We ran r²SCAN+SOC on AuSBr (P2$_{1}$/c) and found that its r2SCAN+SOC band gap is 1.23 eV.

When Ba3B2S6 (C2/m) is calculated with r²SCAN+SOC, the r2SCAN+SOC band gap is 2.64 eV.

When BaAg2SiSe2S2 (C2) is calculated with r²SCAN+SOC, the r2SCAN+SOC band gap is 1.04 eV.

We ran r²SCAN+SOC on C$_{7}$H$_{12}$N$_{4}$O$_{3}$S (P2$_{1}$) and found that its r2SCAN+SOC band gap is 3.42 eV.

When K$_{3}$TlTh$_{2}$S$_{6}$ (C2/m) is calculated with r²SCAN+SOC, the r2SCAN+SOC band gap is 1.78 eV.

When molybdic anhydride (R3c) is calculated with r²SCAN+SOC, the r2SCAN+SOC band gap is 2.69 eV. In experiments on MoO3 (orthorhombic alpha-MoO3, Pnma), the band gap is 3.2 eV.

When RbAu$_{4}$TlP$_{2}$ (I-4) is calculated with r²SCAN+SOC, the r2SCAN+SOC band gap is 0.77 eV.

We ran r²SCAN+SOC on SnTaNbO$_{6}$ (P-31c) and found that its r2SCAN+SOC band gap is 1.67 eV.

When AlZrSbO6 (P42nm) is calculated with r²SCAN+SOC, the r2SCAN+SOC band gap is 3.26 eV.

When KN$_{2}$SO$_{2}$F$_{5}$ (P2$_{1}$/m) is calculated with r²SCAN+SOC, the r2SCAN+SOC band gap is 4.14 eV.

We ran r²SCAN+SOC on K5Na3Cl8 (R-3m) and found that its r2SCAN+SOC band gap is 5.79 eV.

We ran r²SCAN+SOC on HgGeSe (P3m1) and found that its r2SCAN+SOC band gap is 0.10 eV.

We ran r²SCAN+SOC on BaMg$_{5}$Sb$_{4}$ (P-3m1) and found that its r2SCAN+SOC band gap is 0.59 eV.

We ran r²SCAN+SOC on Rb$_{2}$Se$_{5}$ (P2$_{1}$2$_{1}$2$_{1}$) and found that its r2SCAN+SOC band gap is 1.06 eV.

We ran r²SCAN+SOC on ZnCo2O4 (Fd-3m) and found that its r2SCAN+SOC band gap is 1.64 eV. In experiments on ZnCo2O4 (Fd-3m), the optical gap is 2.26 eV (film, optical transmission).

When Na$_{2}$NbO$_{3}$F (P4/nmm) is calculated with r²SCAN+SOC, the r2SCAN+SOC band gap is 2.29 eV.

We ran r²SCAN+SOC on BaSnH$_{2}$Cl$_{8}$ (P-1) and found that its r2SCAN+SOC band gap is 3.13 eV.

When TlBaVO$_{4}$ (Pnma) is calculated with r²SCAN+SOC, the r2SCAN+SOC band gap is 3.72 eV.

We ran r²SCAN+SOC on mercury pyroantimonate pyrochlore and found that its r2SCAN+SOC band gap is 0.38 eV.

We ran r²SCAN+SOC on Bi3TaO7 (P-1) and found that its r2SCAN+SOC band gap is 2.65 eV.

We ran r²SCAN+SOC on BaLaAgSe$_{3}$ (Cmcm) and found that its r2SCAN+SOC band gap is 1.81 eV.

We ran r²SCAN+SOC on SrCa$_{2}$PbCl$_{8}$ (P2/m) and found that its r2SCAN+SOC band gap is 3.93 eV.

When PbHg$_{2}$Cl$_{6}$ (P-1) is calculated with r²SCAN+SOC, the r2SCAN+SOC band gap is 2.76 eV.

We ran r²SCAN+SOC on Cd$_{2}$SbAt (I-42d) and found that its r2SCAN+SOC band gap is 0.33 eV.